Simulation summary

r²SCAN+D3(BJ) gives tetragonal LaVO4 (I41/amd) a volume of 15.1 Å³/atom. When LaVO4 (P21/c) is measured, the volume is 13.91 Å³/atom (diffraction).
DFT-PBEsol predicts that tetragonal Al₃Ti₄ (I4/mmm) (lattice fixed to that of V₄Al₃) has a density of states within about 0.2 eV of the Fermi level of 1.311 states/eV per atom.
BEEF-vdW predicts that Mg4PtCu (I422) (remark: doubtful) has a density of states within about 0.2 eV of the Fermi level of 0.446 states/eV per atom.
DFT-HSE06 gives rhombohedral In₂N (R3̄m) a density of states within about 0.2 eV of the Fermi level of 0.225 states/eV per atom.
DFT-r2SCAN gives tetragonal Ga₂SiSe (I4̄2d) a hole mass (harmonic mean over directions) of 0.206 m_e.
mBEEF predicts that RbNaMgSe2 (I-4m2) (on the lattice of RbNaCdSe2) has a computed band gap of 2.88 eV.
DFT-HSE06 predicts that hexagonal SiGe (P6₃mc) has a density of 3.914 g/cm³, a mean distance to the nearest neighbour of 2.400 Å, a lattice constant a of 3.921 Å, a lattice constant c of 19.25 Å and a mean distance from the Ge site to its 4 nearest neighbours of 2.403 Å.
DFT (LDA) gives tetragonal Ag₃AsS₄ (I4̄2m) a computed band gap of 0.16 eV.